According to DFT (r2SCAN), a (1 0 0)-oriented surface of AlPt2Y6 (space group Immm) (remark: on (100), next to Y) has an Ea(CH4* dissociation, r2SCAN) of 0.56 eV, a CH4 dissociation barrier starting from the gas-phase molecule at the r2SCAN level of 0.392 eV and a r2SCAN transition-state energy for CH4 dissociation of 0.39 eV.
At the DFT (r2SCAN) level, Cu5Ge2 (space group Cmcm) shows a mean atomic volume of 13.2 Å3/atom.
At the hybrid DFT (HSE06) level, CdAg2SiTeS3 (space group Cm) shows a theoretical minimum direct band gap of 1.71 eV.
At the DFT (r2SCAN) level, Ga5Co6Fe (space group Cmmm) shows a r.m.s. velocity on the Fermi surface of 4.45 10⁵ m/s, an ωp,a of 4.76 eV, an ωp (E ∥ b) of 4.24 eV and a c-axis plasma energy ħω_p of 1.27 eV.
According to hybrid DFT (HSE06), Ba4TiN4 (space group P-1) has a theoretical minimum direct band gap of 1.76 eV.
At the r2SCAN+rVV10 level, MgBiYSe4 (space group P2/m) shows a net spin moment of 0.00 μB per atom.
At the DFT (PBEsol) level, Zr3Si (space group P42/n) shows a mean atomic volume of 20.0 Å3/atom.
At the the study of a defect in HSE06 (with r2SCAN+rVV10's lattice and size correction) level, a scandium atom occupying a tin lattice site (Sc_Sn) in SnZrO3 (space group R-3) shows a donor ionisation energy EC − ED calculated with HSE06 of 0.66 eV and a distance of the deepest charge transition level from the closer band edge, calculated with HSE06 of 0.66 eV.
According to hybrid DFT (HSE06), Ga6Sr4O13 (space group Iba2) has a net spin moment of 0.00 μB per atom.
At the DFT (r2SCAN) level, Al13Cr4Si4 (space group F-43m) shows a rigidity modulus of 81 GPa and an elastic modulus of 198 GPa.
According to DFT (r2SCAN), Hf6ON (space group R-3) has a theoretical band gap of 0.00 eV.
At the DFT (r2SCAN) level, Sn2Cu9Y (space group P4/mbm) shows a heat of formation of -0.15 eV atom⁻¹.
According to r2SCAN+rVV10, a neutral N vacancy in Ca2PtN2 (space group I4/mmm) has a net moment change per monovacancy (ΔM_vac) of 2.95 μ_B.
According to r2SCAN, against HSE06's band edges, the zinc interstitial (Zn_i) in AlIn3P4 (space group P-43m) has a donor energy level below the bottom of the conduction band of 0.15 eV and a distance of the deepest charge transition level from the closer band edge of 0.56 eV.
At the r2SCAN+rVV10 level, a (01-15)-oriented surface of Sn3SrSe4 (space group R-3m) shows a surface energy of 0.35 J m⁻².
At the r2SCAN+rVV10 level, LaSb3O9 (space group Cmcm) shows a bulk modulus B of 154 GPa.
According to hybrid DFT (HSE06), Cu3SiS4 (space group Pmn21) has a maximum atomic magnetic moment μ_max of 0.19 μ_B and a saturation magnetic polarisation Js of 0.08 T.
At the r2SCANh level, V2TiO4 (space group Fd-3m) shows a mean atomic volume of 10.9 Å3/atom.
At the r2SCAN+rVV10 level, the (211) surface of Nb5Si2As (space group I4/mcm) shows a surface energy of 2.58 J m⁻².
According to r2SCAN+rVV10, Sn4In8VMg3As16 (space group Cm) has a maximum atomic magnetic moment μ_max of 2.21 μ_B, a saturation magnetic polarisation Js of 0.00 T, an abs((N_↑ − N_↓)/(N_↑ + N_↓)) at EF of 0.00 % and a ferromagnetic stabilization energy relative to the lowest competing magnetic order of -6 meV per magnetic atom.
At the r2SCAN+U level, a neutral O vacancy in spinel MnFe2O4 (space group Fd-3m) (O-rich) shows a formation enthalpy of 4.55 eV.
At the DD-r2SCANH with spin-orbit coupling level, AlCdAgTe3 (space group Cm) shows a theoretical band gap of 1.51 eV.
According to DFT (r2SCAN), Nb3Tc2 (space group I4/mmm) has a bulk modulus B of 236 GPa.
Measurements on Ne (Fm-3m) find a band gap of 21.7 eV (fcc). At the hybrid DFT (HSE06) level, fcc Ne shows a theoretical minimum direct band gap of 14.35 eV.
According to DFT (r2SCAN), Cd3K2Cs2O5 (space group P-1) has a mean atomic volume of 20.3 Å3/atom.
At the DFT (r2SCAN) level, a dilute solid solution of lutetium in Zr5HfN5 (space group C2/m) shows a solution energy of Lu of -0.59 eV, an enthalpy of dissolution per Lu atom at saturation of -0.06 eV and a relaxation volume of the Lu solute of 3.0 Å3.
According to r2SCAN+rVV10, a (1 1 0)-oriented surface of La2PbSe4 (space group I-42d) has a surface energy of 0.73 J m⁻².
At the DFT (r2SCAN) level, Sc3Fe8Al (space group P3m1) shows a crystal density of 5.94 g/cm3, an energy relative to competing phases of 43 meV per atom, a cohesive energy per atom of 4.56 eV atom⁻¹ and a density of states at the Fermi energy of 0.60 per eV per atom.
Experimentally, SiO2 (P3221) has a volume of 12.58 Å³/atom (298 K, diffraction). At the DFT (r2SCAN) level, SiO2 (space group Ibam) shows a mean atomic volume of 12.9 Å3/atom.
According to DD-RSH-CAM, MgCu2GeSe4 (space group I-42m) has a theoretical DD-RSH-CAM band gap of 1.97 eV.
According to DFT (r2SCAN), Rb2Pb4O7 (space group P-1) has a crystal density of 7.40 g/cm3, an energy relative to competing phases of -7 meV per atom and a cohesive energy per atom of 3.78 eV atom⁻¹.
According to DFT (r2SCAN), Al2Ag (space group I4/mcm) has a heat of formation of 0.10 eV atom⁻¹.